DFT results

formula & symmetry & system & functional & remark & result & experiment \\
\hline
Mg$_2$Si$_2$Y & P4/mmm, no. 123 & - & r2SCAN meta-GGA & - & a-axis lattice constant 4.172 angstrom; c 5.785 angstrom; density ρ 3.193 g/cm^3; average nearest-neighbour interatomic distance 2.635 angstrom; shortest Y nearest-neighbour distance 3.163 angstrom; distance from yttrium to the furthest atom in its first coordination sphere 3.163 angstrom & - \\
Mg4SnS5 & Immm & - & r2SCAN meta-GGA & - & effective mass of electrons 0.38 mₑ & - \\
As$_2$W & P6$_4$22, no. 181 & using the TaAs$_2$ cell parameters & HSE06 hybrid DFT & doubtful & DOS near E$_F$ (about ±0.2 eV) 0.500 states/eV per atom & - \\
Ga5AlN6 & Cmmm & - & PET-OMat-S (machine-learned potential) & - & incompressibility 213 GPa & - \\
ordered Sn$_{0.5}$Ge$_{2.5}$N$_4$ & Pm, no. 6 & - & HSE06 hybrid DFT & - & G$_{VRH}$ 74.76 GPa; E$_{Hill}$ 197.2 GPa; highest phonon frequency at q = 0 for the cell used in the calculation 964.4 cm⁻¹; ν$_{VRH}$ 0.319; Vickers hardness (empirical model) 11.29 GPa; longitudinal wave velocity of the polycrystalline aggregate 7.191 km s⁻¹ & - \\
AlNi & Pmmn, no. 59 & - & BEEF-vdW & - & DOS near E$_F$ (about ±0.2 eV) 0.508 states/eV per atom; ⟨v$_F$⟩ 4.979 10⁵ m/s; intraband plasma frequency ω$_p$ (isotropic average) 5.563 eV; direction-averaged ρλ 9.260 10⁻¹⁶ Ω m² & - \\
Al$_2$O$_4$Zn spinel & - & under biaxial strain of -1% in the (110) plane & r2SCAN meta-GGA & - & static dielectric constant 8 & unstrained Al2O4Zn (Fd-3m): static permittivity 8.6 (microwave dielectric measurement) \\
MgPt$_2$ScY & I$\bar{4}$m2, no. 119 & under biaxial strain of +0.5% in the (001) plane & DFT (PBEsol) & - & calculated bandgap energy 0.0 eV & - \\
AlHfNi$_6$ & P4/mmm, no. 123 & - & PET-OMat-S (machine-learned potential) & without LO-TO splitting & maximum zone-center phonon frequency (no LO-TO splitting) 330 cm⁻¹ & - \\
Ge$_3$Pb & Cmcm, no. 63 & - & BEEF-vdW & - & enthalpy of formation 0.2 eV per atom & - \\
LiNaSbTl & R3m, no. 160 & - & AM05 & doubtful: it relaxed to a cell whose proportions differ from the given one's by over 8% & elastic tensor component C$_{13}$ 11.14 GPa; elastic tensor component C$_{33}$ 12.32 GPa; elastic tensor component C$_{44}$ 3.57 GPa; ν$_{VRH}$ 0.317; longitudinal wave velocity of the polycrystalline aggregate 2.130 km s⁻¹; isotropic aggregate V$_S$ 1.102 km s⁻¹ & - \\
Sc2Co3Ga & R-3m & -0.5% uniaxial strain along [1-100] & DFT (PBEsol) & - & V/N 14 Å3/atom & - \\
Nb$_3$Sn$_2$W & Amm2, no. 38 & - & HSE06 hybrid DFT & - & enthalpy of formation -0.1 eV per atom & - \\
AlAs$_4$GaIn$_2$ & P3m1, no. 156 & - & DFT (PBEsol) & - & V/N 25 Å3/atom & - \\
B$_6$GaIn$_2$ & R$\bar{3}$m, no. 166 & - & PET-OMat-S (machine-learned potential) & - & enthalpy of formation 0.5 eV per atom & - \\
NiZrO3 & R-3 & - & MACE-MPA-0 (machine-learned potential) & - & V/N 12 Å3/atom & - \\